Calculated properties

| Crystal | Space group | System | measured | Method | Remark | Result |
|---|---|---|---|---|---|---|
| Mg2STe | P3m1 | +0.75% biaxial strain in the (0001) plane | - | PET-OMAD-S (machine-learned potential) | - | frequency of the lowest Γ-point optical mode (negative values denote imaginary frequencies) 57.88 cm⁻¹ |
| Hg₄Se₃Te | R3m, rhombohedral | (112̄0) in-plane biaxial strain of +1.2% | - | r²SCAN | without LO-TO splitting | highest-frequency Γ mode without LO–TO splitting 168 cm⁻¹ |
| WPt₂Cu | P4/mmm, tetragonal | (100) plane strained biaxially by +1.5%, remaining dimensions unchanged | - | WC | - | electronic density of states near the Fermi level (within about 0.2 eV) 0.478 states/eV per atom; avg. Fermi velocity v_F 5.363 10⁵ m/s |
| ScAgCuIn | F4̄3m, cubic | (001) in-plane biaxial strain of -2% | - | r²SCAN+SOC | - | cell volume per atom 17.5 Å^3/atom |
| BaZnGa₂Al | I4̄m2, tetragonal | uniaxial strain ∥ [001]: +1% | - | r²SCAN+SOC | - | cell volume per atom 22.2 Å^3/atom |
| NbCo₅ | Cmmm, orthorhombic | - | - | r²SCAN | - | cell volume per atom 11.7 Å^3/atom |
| Hg₂MgTe₃ | Imm2, orthorhombic | - | - | r²SCAN | - | mass density 6.411 g/cm^3; avg. NN distance r_NN 2.812 Å; a 4.640 Å; lattice parameter b 13.86 Å; length of lattice vector c 6.514 Å; average nearest-neighbor distance at the 4-coordinate Mg site 2.798 Å |
| AgCuGa₂SeSTe₂ | P1, triclinic | - | - | LDA | - | cell volume per atom 24.1 Å^3/atom |
| Na₂YSbO₄ | P2/m, monoclinic | - | - | r²SCAN | without LO-TO splitting | highest-frequency Γ mode without LO–TO splitting 485 cm⁻¹ |
| ZrPd₂Au | I4/mmm, tetragonal | at 10 GPa | - | HSE06 | - | electronic density of states near the Fermi level (within about 0.2 eV) 0.264 states/eV per atom; avg. Fermi velocity v_F 7.207 10⁵ m/s |
| Fe₂Ni₃Ag | P4/mmm, tetragonal | - | - | PET-OMat-S (machine-learned potential) | - | frequency of the lowest Γ-point optical mode (negative values denote imaginary frequencies) 83.46 cm⁻¹ |
| In₂AuBi₃ | Cm, monoclinic | - | - | MS1 | - | cell volume per atom 27.8 Å^3/atom |
| BaAgAuF₆ | C2, monoclinic | - | - | r²SCAN | - | calculated smallest direct gap 0.852 eV |
| TiZrInGa | P4mm, tetragonal | - | - | PBEsol | - | compression modulus 112 GPa |
| LaCu₂Hg₂ | Fmmm, orthorhombic | - | - | HSE06 | - | calculated electronic band gap 0.00 eV |
| Cu₃PS₄ | Pmn2₁, orthorhombic | (010) in-plane biaxial strain of -1% | unstrained Cu3PS4 (Pmn21): volume = 17.52 Å³/atom (diffraction) | r²SCAN | - | cell volume per atom 16.9 Å^3/atom |
| Mg₂LaYPd₂Si₄ | C222, orthorhombic | - | - | HISS | - | cell volume per atom 18.5 Å^3/atom |
| 2H-WSe₂ | - | sheared by +4.5% between the [11̄00] and [112̄0] axes | - | SevenNet-l3i5+D3(BJ) (machine-learned potential) | - | frequency of the lowest Γ-point optical mode (negative values denote imaginary frequencies) 15.70 cm⁻¹ |
| MgNb2Ni3 | P4/mmm | +0.8% biaxial strain in the (001) plane | - | MGGAC | - | electronic density of states near the Fermi level (within about 0.2 eV) 0.720 states/eV per atom |
| CsAcSe₂ | P6₃/mmc, hexagonal | (112̄0) in-plane biaxial strain of -0.8% | - | PBEsol | - | low-frequency dielectric constant 11.6 |
| Si3C | P-3m1 | +3% uniaxial strain along [11-20] | - | GFN1-xTB (tight binding) | without LO-TO splitting | highest-frequency Γ mode without LO–TO splitting 657 cm⁻¹ |
| MoW₃Ir₂Cu₂ | C222, orthorhombic | - | - | r²SCAN+SOC | - | cell volume per atom 14.3 Å^3/atom |
| SrCuBi | P-6m2 | - | - | HSE06 | without LO-TO splitting | highest-frequency Γ mode without LO–TO splitting 162 cm⁻¹ |
| MnAu₂Ga | Fm3̄m, cubic | constrained to the MnCu₂Ga lattice | - | HSEsol | - | frequency of the lowest Γ-point optical mode (negative values denote imaginary frequencies) 132.0 cm⁻¹ |